Simulation summary

SevenNet-0 (machine-learned potential) gives Sn2CSi5 in No. 111 a volume of 20 Å³ per atom.
Experimentally, unstrained GeS2 (I-42d) has a volume of 22.88 Å³/atom (diffraction). DFT-LDA predicts that germanium(IV) sulfide in No. 137 (-3% biaxial strain in the (001) plane) has a volume of 20 Å³ per atom.
optB88-vdW gives the magnesium zinc oxide MgZnO2 in No. 166 (+1.5% uniaxial strain along [0001]) a volume of 10 Å³ per atom.
Measurements on unstrained Ag2S (P21/c) find a volume of 18.90 Å³/atom (diffraction). MACE-MPA-0 (machine-learned potential) gives silver(I) sulfide in No. 63 (-1.2% biaxial strain in the (100) plane) (remark: doubtful: it relaxed to a cell whose proportions differ from the given one's by over 8%) a volume of 23 Å³ per atom.
r2SCAN+D3(BJ)-ATM gives wolframite-type scandium tantalate a volume of 12 Å³ per atom.
PET-OMat-S (machine-learned potential) gives the hafnium tungsten niobium oxide Hf2WNbO8 in No. 65 a volume of 13 Å³ per atom.
GGA-PBEsol predicts that the gallium aluminum oxide GaAlO3 in No. 161 (+2.4% uniaxial strain along [0001]) has a volume of 9 Å³ per atom.
GGA-PBE predicts that the aluminum molybdenum nitride AlMoN2 in No. 164 (at 3 GPa) has a volume of 9 Å³ per atom.
In the lab, NaCrS2 (R-3m) shows a volume of 17.77 Å³/atom (300 K, diffraction). PW91 gives O3-type NaCrS2 in R-3m a volume of 18 Å³ per atom.
In the lab, unstrained TaN (P6/mmm) shows a volume of 11.31 Å³/atom (diffraction). GGA-PBEsol gives tantalum mononitride in No. 109 (-1% biaxial strain in the (001) plane) a volume of 10 Å³ per atom.
MACE-MPA-0 (machine-learned potential) gives the manganese aluminum oxide MnAlO3 in No. 2 (-2.4% biaxial strain in the (001) plane) a volume of 10 Å³ per atom.
GGA-PBEsol gives the indium gallium nitride In2GaN3 in No. 44 a volume of 14 Å³ per atom.
GGA-PBE predicts that Cs2PtBr6 in Fm-3m has a volume of 38 Å³ per atom.
GGA-PBEsol gives the lithium vanadium hydride Li4VH4 in No. 87 (remark: not the ground state) a volume of 9 Å³ per atom.
In the lab, PbFeBO4 (Pnma) shows a volume of 12.39 Å³/atom (293 K, diffraction). PBE+U gives PbFeBO4 in No. 62 a volume of 13 Å³ per atom.
As measured, unstrained TaTe2 (C2/m) has a volume of 26.32 Å³/atom (diffraction). PBE+D3(BJ) predicts that 1T'-tantalum ditelluride (-2% uniaxial strain along [100]) has a volume of 25 Å³ per atom.